Computed values

According to r2SCAN, ordered Hf₀.₅Ti₀.₅I₄ in #3 has a theoretical direct band gap of 1.329 eV.

At the WC level, rock-salt RbBr in Fm-3m shows a theoretical direct band gap of 4.256 eV. Experiment gives it a band gap of 7.2 eV.

At the HSEsol level, AuLiS in #194 shows a theoretical direct band gap of 0.212 eV.

At the PBE level, Al₂LuLaO₆ in #123 shows a theoretical direct band gap of 3.416 eV.